GFN1-xTB (tight binding) gives Zr3SnS2Se6 (Pm) (remark: doubtful: it relaxed to a cell whose proportions differ from the given one's by over 8%; without LO-TO splitting) a highest phonon wavenumber at q = 0 (without LO–TO splitting) of 346 cm-1. GGA-PBEsol predicts that K2Cs (P6_3/mmc) ((0001)-plane biaxial strain: -3%, cell clamped out of plane) (remark: doubtful) has a total energy per atom referenced to zero strain of 7.772 meV atom⁻¹. PET-MAD-S 1.6 (machine-learned potential) predicts that TaNbC2 (R-3m) has a lowest Γ-point phonon frequency excluding acoustic modes (imaginary reported as negative) of 79.51 cm-1. PET-OMAD-S (machine-learned potential) predicts that ordered Hf0.5Ti0.5S2 (Cmmm) (+1.5% equibiaxial strain in (001)) has a total energy per atom referenced to zero strain of 4.065 meV atom⁻¹ and an avg. in-plane stress (+ = tension) of 2.085 GPa. MACE-MPA-0 (machine-learned potential) gives SnPbS2 (P4/mmm) a volume per atom of 26.2 Å3/atom. GGA-PBE gives RbK5S6 (Amm2) a volume per atom of 32.2 Å3/atom. GGA-PBE gives 2H-AlP a computed smallest valence-to-conduction band gap at the same k-point of 2.352 eV. Experiment gives AlP (cubic, F-43m) a smallest direct gap of 3.6 eV (4.2 K, at Γ point). r²SCAN gives a sheet of GaSe a conduction band minimum below the vacuum level of 3.58 eV. r2SCANh gives BiMn2Cl (P3m1) a computed smallest valence-to-conduction band gap at the same k-point of 0.608 eV and a highest spin moment of any atom of 4.360 μ_B. GGA-PBEsol predicts that AlYO3 (I4/mcm) has a heat of formation of -3.43 eV per atom. In experiments on AlYO3 (perovskite, Pnma), the formation enthalpy is -1813.4 kJ/mol (298 K). GGA-PBEsol gives Al8P4Sb3As (R3m) a hole conductivity effective mass (directional harmonic mean) of 0.234 m₀. LDA gives Cu2AgCo (Cmmm) a density of states within about 0.2 eV of the Fermi energy of 0.855 states/eV per atom, an average Fermi velocity of 2.995 10⁵ m/s, a spin polarization ratio near the Fermi energy of -66.64 % and a highest spin moment of any atom of 1.493 μ_B. GGA-PBEsol predicts that InSbTe2 (I4/mcm) (in the InGaTe2 lattice) has a computed band gap of 0.00 eV. HSE predicts that PbAsO3 (Fm-3m) has a computed smallest valence-to-conduction band gap at the same k-point of 2.102 eV. GGA-PBE gives WMo3S4Se4 (Pm) (-3% biaxial strain in the (001) plane) a computed smallest valence-to-conduction band gap at the same k-point of 0.991 eV. revPBE+D3(BJ) predicts that AgAlSSe (R3m) has a lowest Γ-point phonon frequency excluding acoustic modes (imaginary reported as negative) of 32.98 cm-1. rev-vdW-DF2 predicts that NbSn3S8 (Pm) has a volume per atom of 22.6 Å3/atom. HSE predicts that ordered Si0.5Ge0.5 (P-3m1) ((0001)-plane biaxial strain: +2.4%, cell clamped out of plane) has a computed band gap of 0.63 eV. In the lab, Si0.5Ge0.5 (alloy, amorphous) shows an optical gap of 1.43 eV (film, hydrogenated a-Si,Ge:H, about 50 at.% Ge, magnetron sputtered, Tauc plot). GGA-PBEsol gives AlB4N5 (R3m) (-1% equibiaxial strain in (10-10)) a volume per atom of 6.6 Å3/atom. GGA-PBE gives ordered Ga0.5Al0.5P (R3m) a volume per atom of 21.2 Å3/atom. r²SCAN predicts that BaSrHf2O6 (Fm-3m) has a mass density of 7.883 g/cm³. r²SCAN gives SbFeO3 (R3m) an electron effective mass of 2.77 m₀. SCAN gives LuYSi2O7 (C2) ((001)-plane biaxial strain: +1.6%, cell clamped out of plane) a computed smallest valence-to-conduction band gap at the same k-point of 5.002 eV. LDA gives AlGaPSb (Pmm2) a volume per atom of 24.0 Å3/atom. PET-OMat-S (machine-learned potential) predicts that FeAgK2F6 (Fm-3m) has a volume per atom of 16.5 Å3/atom. r²SCAN predicts that GaInCu2S4 (I-4) (in the Cu2InGaSe4 lattice) has an average nearest-neighbor distance of 2.433 Å and an avg. NN distance at the S site (4 neighbors) of 2.471 Å. PET-OMat-S (machine-learned potential) gives CaLiCsF4 (P4/mmm) a volume per atom of 21.3 Å3/atom. GGA-PBE predicts that Ni2BaAs2 (C2/m) (+2% equibiaxial strain in (001)) has a lattice parameter a of 12.70 Å, a lattice parameter b of 4.253 Å, a lattice parameter c of 4.148 Å, a mass density of 6.388 g/cm³, an average nearest-neighbor distance of 2.587 Å and a shortest Ba nearest-neighbour distance of 3.507 Å. LDA gives Co3PdSi8 (Pmmm) a volume per atom of 13.0 Å3/atom. GGA-PBEsol gives NbAgO3 (Pm-3m) a heat of formation of -1.89 eV per atom. GGA-PBEsol predicts that L12 GaPt3 (Pm-3m) has a density of states within about 0.2 eV of the Fermi energy of 0.629 states/eV per atom and an average Fermi velocity of 3.569 10⁵ m/s. r²SCAN predicts that Ag2CO3 (C2/m) (under 5 GPa pressure) has a computed band gap of 0.64 eV. In the lab, Ag2CO3 (monoclinic, P21/m) at ambient pressure shows a band gap of 2.36 eV (powder, UV-vis diffuse reflectance).